compound & symmetry & case & method & remark & result & experimental value \\
\hline
Au$_2$Y & I4/mmm, tetragonal & - & SCAN & - & cell volume per atom 20.5 Å3/atom & - \\
orthorhombic chromium monoboride & - & - & GGA-PBE & - & E$_{form}$ -0.53 eV atom⁻¹ & formation enthalpy = -78.9 kJ/mol (orthorhombic, 298 K) \\
cubic Laves phase Co$_2$Zr & - & - & optB88-vdW & - & cell parameter a 6.879 Å & a = 6.9 Å (C15) \\
NaS$_2$Yb & R$\bar{3}$m, rhombohedral & - & r2SCANh & - & calculated smallest direct gap 1.12 eV & - \\
Ba$_2$O$_{11}$Te$_2$V$_2$ & P2$_1$/m, monoclinic & - & r²SCAN & - & E$_{coh}$ 5.23 eV atom⁻¹ & - \\
perovskite BaZrS3 & Pnma & - & rVV10 & - & cell volume per atom 25.5 Å3/atom & - \\
Ag$_2$WO$_4$ (silver tungstate) & Pnn2, orthorhombic & - & B3LYP & - & cell volume per atom 15.0 Å3/atom & - \\
yttrium aluminum garnet (YAG) & - & - & PET-OMAD, Reuss's bound at 300 K, on a structure that the potential relaxed and DFT didn't & - & incompressibility 170 GPa & bulk modulus = 185 GPa (garnet, single crystal) \\
beta-sodium disulfide & - & - & r2SCANh & - & cell volume per atom 21.9 Å3/atom & Na2S2 (R-3m): volume = 26.23 Å³/atom (diffraction) \\
Ge$_2$Hf$_3$ & P4/mbm, tetragonal & - & PET-MAD (a learned potential that was trained on r2SCAN), at its own relaxed structure and not DFT's & - & cell volume per atom 18.7 Å3/atom & - \\
Cu & Fm-3m & - & optB86b-vdW & - & incompressibility 151 GPa & bulk modulus = 137.1 GPa (300 K, ultrasonic pulse-echo) \\
chalcopyrite ZnGeP2 & I-42d & on the r2SCAN structure & PBE0 & - & calculated band gap E$_g$ 2.54 eV & band gap = 2.2 eV (chalcopyrite, 0 K, direct) \\
PbO (lead(II) oxide) & P4/nmm, tetragonal & - & r2SCAN+D3 & - & cell volume per atom 20.1 Å3/atom & volume = 19.83 Å³/atom (295 K, diffraction) \\
Co2VGa & Fm-3m & - & GGA-PBEsol & - & E$_{form}$ -0.34 eV atom⁻¹ & formation enthalpy = -113.6 kJ/mol (powder, 298 K, high-temperature direct synthesis calorimetry) \\
schreibersite (triiron phosphide) & - & - & MS2 & - & cell parameter a 8.997 Å; cell parameter along the c axis 4.334 Å & a = 9.107, c = 4.46 Å (tetragonal) \\
pyrophanite (manganese titanate) & - & - & PBE+D3 & D3 may have made this false; in its own antiferromagnetic order & magnetic moment per atom 0.00 μB/atom & - \\